Calculated properties

1. ordered MoS0.5Te1.5 (#187), P3m1 order with 12% unlike pairs: PET-OMAD-S (machine-learned potential) (remark: doubtful: it includes the strain energy of another functional's geometry) energy of formation -0.37 eV/atom
2. BaAu2 (#191): PBE+D3 energy of formation -0.65 eV/atom
3. La2TiFeO6 (#148): PBEsol energy of formation -2.99 eV/atom
4. NiPd (#221): MACE-MPA-0 (machine-learned potential) energy of formation 0.08 eV/atom
5. GaNbC2 (P63mc): PBEsol energy of formation 0.33 eV/atom
6. ZnCdHgSe3 (#156): r2SCAN energy of formation -0.59 eV/atom
7. Sn4GeS2Se8 (#156): r2SCAN (remark: doubtful: it includes the strain energy of another functional's geometry) energy of formation -0.36 eV/atom
8. Ru7Co (#123): PBEsol energy of formation 0.13 eV/atom
9. LiZn2 (#191): PBEsol energy of formation -0.16 eV/atom
10. kappa-Co3AlC (#221): TPSS (remark: doubtful: it includes the strain energy of another functional's geometry) energy of formation -0.22 eV/atom
11. ordered Hf0.5Ti0.5O2 (#11): PBEsol energy of formation -3.37 eV/atom; vs experiment: HfTiO4 (orthorhombic alpha-PbO2 type, disordered, Pbcn): formation enthalpy = -2034 kJ/mol, or -3.513 eV/atom (powder, 298 K, oxide-melt solution calorimetry with tabulated oxide enthalpies)
12. CO2 (P3221): PBEsol energy of formation -0.90 eV/atom
13. Ba3SnTi2O9 (#38): PBEsol energy of formation -2.95 eV/atom
14. VSnSe2S2 (#156): r2SCAN (remark: doubtful: it includes the strain energy of another functional's geometry) energy of formation -0.62 eV/atom
15. ordered InSe0.625S0.375 (#156): BLYP+D3 (remark: doubtful: it includes the strain energy of another functional's geometry) energy of formation -0.68 eV/atom
16. MgSn5O6 (#99): r2SCAN+D3(BJ) (remark: doubtful: it includes the strain energy of another functional's geometry) energy of formation -1.63 eV/atom
17. HfSnO4 (#8): r2SCAN energy of formation -2.72 eV/atom
18. TaMo3S4Se4 (#156): rev-vdW-DF2 (remark: doubtful: it includes the strain energy of another functional's geometry) energy of formation -0.87 eV/atom
19. HfGeZr2S8 (P-42m): PBE energy of formation -1.09 eV/atom
20. PbZr2CGe2 (#119): r2SCAN (remark: doubtful: it includes the strain energy of another functional's geometry) energy of formation 0.02 eV/atom
21. HfZrSn2O8 (#47): PBE energy of formation -2.51 eV/atom
22. BaSrBi4O12 (P2/m): RPBE (remark: doubtful: it includes the strain energy of another functional's geometry) energy of formation -1.22 eV/atom
23. Ti2SnMoS8 (#156): PBE+D3(BJ) energy of formation -0.90 eV/atom
24. CdZn2Te3 (#44): PBE energy of formation -0.46 eV/atom
25. InGaAl2P3As (#38), Amm2 order with 50% unlike pairs: r2SCAN (remark: doubtful: it includes the strain energy of another functional's geometry) energy of formation -0.55 eV/atom
26. LiGaNCl (#160): LDA (remark: doubtful: it includes the strain energy of another functional's geometry) energy of formation -1.01 eV/atom
27. ordered HgS0.5Se0.5 (#156): PBE energy of formation -0.21 eV/atom
28. YAlN2 (#156): PET-OMAD-S (machine-learned potential) energy of formation -1.32 eV/atom
29. Cd3Zn3S5Se (P3m1): PBEsol energy of formation -0.66 eV/atom
30. WMoSSe3 (#8): LDA energy of formation -0.78 eV/atom
31. GeBi2Se2Te2 (#119): MS2 (remark: doubtful: it includes the strain energy of another functional's geometry) energy of formation -0.11 eV/atom
32. NbN (Fm-3m): PBEsol energy of formation -1.20 eV/atom; vs experiment: NbN (phase not stated): formation enthalpy = -56.2 kcal/mol (298 K)